DFT-PBEsol predicts that La4HfAs5 [I4] has a cell parameter a of 9.381 Å and a cell length c of 5.970 Å.

r2SCAN+rVV10 predicts that the neutral point defect V_Pd in AuPd2Mn [P4/mmm, No. 123] (32 atoms per supercell, pure elements as reference) (remark: doubtful: it includes the strain energy of another functional's geometry) has an E_f of 1.62 eV.

Experimentally, undoped BaH2TeO2F4 (Pmn21) has an optical gap of 5.9 eV. DFT-HSE06 gives the point defect Bi_Te in BaH2TeO2F4 [Pmn21, No. 31] (on 1 of 4 sublattice sites) a calculated largest Eg near the Fermi energy of 4.370 eV, a calculated energy gap between occupied and unoccupied states of 1.609 eV, a cell spin magnetic moment of 1 μB and a highest spin moment of any atom of 0.167 μB.

DFT-PBEsol gives Sb substituting for Si (site 5 of 10) in Si5C [Cm] (5% Sb) a DOS within ~0.4 eV of EF of 0.108 states/eV per atom.

DFT (LDA) gives Si substituting for In (6-fold site) in Ba2In2O5 [Ima2] (1 in 8) (remark: doubtful: it includes the strain energy of another functional's geometry) a substitutional energy of -2.32 eV.

PET-MAD-S 1.6 (machine-learned potential) predicts that the neutral point defect Au_Zr (13-fold site) in Sn2AuZr6 [P31m, No. 157] (27 atoms per supercell, pure elements as reference) has an E_f of 1.02 eV.

DFT-PBEsol predicts that a (110)-oriented surface of AlMoWTi [F-43m, No. 216] (film thickness 8.8 Å) has a DOS within ~0.2 eV of EF of 0.737 states/eV per atom.

PET-OMAD-S (machine-learned potential) gives Na substituting for Y (15-fold site) in Y5Si3 [P63/mcm] (1 in 20) a substitutional energy of 1.73 eV.